HSE06 gives CdIrSr₂ [Cm, monoclinic] (+1.5% biaxial strain in the (001) plane) a volume of 36 Å³ per atom. optB88-vdW gives ZrTeSe₄ [C2/m, monoclinic] a volume of 28 Å³ per atom. PBEsol predicts that Pt₄Sc₄GdLaMg₂ [C2/m, monoclinic] has a volume of 21 Å³ per atom. PBEsol predicts that RbCdIrBr6 [P312] has a volume of 34 Å³ per atom. r2SCAN gives TaScN₂ [R3m, rhombohedral] a volume of 11 Å³ per atom. PBEsol gives Sn₂CdBeP₄ [I4̄, tetragonal] a volume of 22 Å³ per atom. PET-MAD-S 1.6 (machine-learned potential) predicts that PbSrBa₂TeS₃ [Pm, monoclinic] has a volume of 32 Å³ per atom. HSEsol gives ordered Si₀.₅Ge₀.₃₇₅Sn₀.₁₂₅ [Cm, monoclinic] (-1% biaxial strain in the (001) plane) a volume of 23 Å³ per atom. Experimentally, Y2C (R-3m) has a volume of 22.71 Å³/atom (diffraction). PBEsol gives diyttrium carbide [P3̄m1, trigonal] a volume of 22 Å³ per atom. TM gives GaIr₂Hf [I4/mmm, tetragonal] a volume of 15 Å³ per atom. LDA predicts that CaGeI4 [C2/m] has a volume of 35 Å³ per atom. PBEsol gives ordered Si₀.₇₅Sn₀.₂₅ [Pm3̄m, cubic] a volume of 18 Å³ per atom. HSE06 predicts that Zr2WTi3 [R-3m] has a volume of 19 Å³ per atom. vdW-DF-cx predicts that CuIrMg₄ [I422, tetragonal] (at 5 GPa) has a volume of 17 Å³ per atom. MACE-MPA-0 (machine-learned potential) gives Cd₂Au₂Ba₃As₄ [P3̄m1, trigonal] a volume of 28 Å³ per atom. In the lab, Ba2As (I4/mmm) shows a volume of 38.07 Å³/atom (diffraction). PET-OMat-S (machine-learned potential) predicts that Ba2As [Fm-3m] has a volume of 41 Å³ per atom.